Calculated properties

Crystal	Space group	Theory	Mean atomic volume [Å³ per atom]	expt.
defect chalcopyrite CdGa2Se4	I-4	r²SCAN	26.1	volume 25.28 Å³/atom (diffraction)
monoclinic Cu2(PO4)Cl	P21/c, no. 14	r²SCAN	13.5	-
orthorhombic LiOsSi	Pnma, no. 62	r²SCAN	13.6	-
tetragonal ThUCP	P4/nmm, no. 129	r²SCAN	20.8	-
BaHfF6	Fm-3m	r²SCAN	24.4	-
NaCr3O8	C2/m	r²SCAN+U	13.1	-
Li2Fe3Ni9Si4P3	P-6	r²SCAN	11.8	-
orthorhombic InAlF4	C2221, no. 20	PBE	23.8	-
V2Be3B	P63/mmc	r²SCAN	8.9	-
orthorhombic TlFe2Te2	Cmmm, no. 65	r²SCAN	25.7	-
rhombohedral Li3Ir3SnC	R3, no. 146	r²SCAN	14.6	-
tetragonal Zr5Ti3Mo2Cu2	P4/mmm, no. 123	r²SCAN	18.2	-
monoclinic GdTi2Os4B	P2/m, no. 10	r²SCAN	14.8	-
monoclinic BiSn2Se2I3	P21/c, no. 14	r²SCAN+rVV10	33.9	-
tetragonal BiOF (bismuthyl fluoride)	I4mm, no. 107	PBE	16.4	BiOF (P4/nmm): volume 14.57 Å³/atom (diffraction)
chalcopyrite silver gallium disulfide	I-42d, no. 122	HSEsol	21.0	volume 21.30 Å³/atom (diffraction)